{"compound": "ScTaC2 (scandium tantalum carbide)", "space_group": "R-3m", "method": "r²SCAN", "V/N [Å³ per atom]": 12}
{"compound": "intermetallic Y3IrIn5", "space_group": "P-62m", "method": "r²SCAN", "net magnetization [Bohr magnetons per atom]": 0.0}
{"compound": "rutile PtO2", "method": "r²SCAN", "net magnetization [Bohr magnetons per atom]": 0.0}
{"compound": "In4 Si1 Te4", "space_group": "Pa-3", "method": "r2SCAN+rVV10", "V/N [Å³ per atom]": 32}
{"compound": "ZnBeSe2 (zinc beryllium selenide)", "space_group": "Pmc21", "method": "r²SCAN", "V/N [Å³ per atom]": 20}
{"compound": "B3 Na1 O9 Sr1 Tl2", "space_group": "R3", "method": "r²SCAN", "ΔEf [eV/atom]": -2.1}
{"compound": "Ba2 O12 Si3 Ti2", "space_group": "P213", "method": "r²SCAN", "ΔEf [eV/atom]": -3.2}
{"compound": "As2 Ca2 O7", "space_group": "Fd-3m", "method": "r²SCAN", "net magnetization [Bohr magnetons per atom]": 0.0}
{"compound": "CrB-type MnB", "method": "GGA-PBEsol", "V/N [Å³ per atom]": 8, "experiment": "MnB (Pnma): volume = 8.59 Å³/atom (300 K, diffraction)"}
{"compound": "NaInSnO4 (sodium indium tin oxide)", "space_group": "Pmc21", "method": "r²SCAN", "V/N [Å³ per atom]": 12}
{"compound": "Be1 N2 Si1", "space_group": "Pna21", "method": "r2SCAN, without spin-orbit coupling, over all directions", "CBM effective mass [m_e]": 0.60}
{"compound": "pyrochlore La2Hf2O7", "space_group": "Fd-3m", "method": "HSEsol", "ΔEf [eV/atom]": -3.8}
{"compound": "Ag1 Cu1 Se3 Si1", "space_group": "Cc", "method": "r2SCAN+rVV10", "net magnetization [Bohr magnetons per atom]": 0.0}
{"compound": "TiW2Sn", "space_group": "P4/nmm", "method": "r²SCAN", "net magnetization [Bohr magnetons per atom]": 0.0}
{"compound": "ThMgAl44Si14 (thorium magnesium aluminum silicide)", "space_group": "P2", "method": "r²SCAN", "net magnetization [Bohr magnetons per atom]": 0.0}
{"compound": "intermetallic Fe2Co", "space_group": "P-3m1", "method": "r²SCAN", "ρ_calc [g/cm^3]": 8.23, "signed distance to the hull of all other phases (positive above) [meV atom⁻¹]": -1, "cohesive energy (E_coh) [eV/atom]": 4.85, "Fermi-level density of states [per eV per atom]": 0.27}
{"compound": "O4 Pd1 Sb1", "space_group": "P21/c", "method": "r²SCAN", "ρ_calc [g/cm^3]": 6.94, "signed distance to the hull of all other phases (positive above) [meV atom⁻¹]": -2, "cohesive energy (E_coh) [eV/atom]": 4.05}
{"compound": "Re8Al9Ge7 (rhenium aluminum germanide)", "space_group": "P4mm", "method": "r²SCAN", "ρ_calc [g/cm^3]": 10.84, "signed distance to the hull of all other phases (positive above) [meV atom⁻¹]": 27, "cohesive energy (E_coh) [eV/atom]": 5.24, "Fermi-level density of states [per eV per atom]": 0.26}
{"compound": "Nb4 S7 Sb1 Ta2", "space_group": "Pm", "method": "r²SCAN", "ρ_calc [g/cm^3]": 6.17, "cohesive energy (E_coh) [eV/atom]": 5.69, "Fermi-level density of states [per eV per atom]": 0.36}
{"compound": "Er6Pd2Pt", "space_group": "P-62m", "system": "(11-21) surface", "method": "r2SCAN+rVV10", "specific surface energy [J m⁻²]": 1.3}
{"compound": "Nb2ZnN (niobium zinc nitride)", "space_group": "Cmcm", "method": "r²SCAN", "ΔEf [eV/atom]": -0.7}
{"compound": "SrNb2Se4", "space_group": "Pmmn", "system": "(010) surface", "method": "r²SCAN", "valence band maximum below the vacuum level [eV]": 1.5}
{"compound": "Tl6WO12 (thallium tungsten oxide)", "space_group": "R-3", "system": "(01-12) slab", "method": "r²SCAN", "specific surface energy [J m⁻²]": 0.7}
{"compound": "LaZnSbO", "space_group": "P4/nmm", "method": "HSE", "V/N [Å³ per atom]": 21}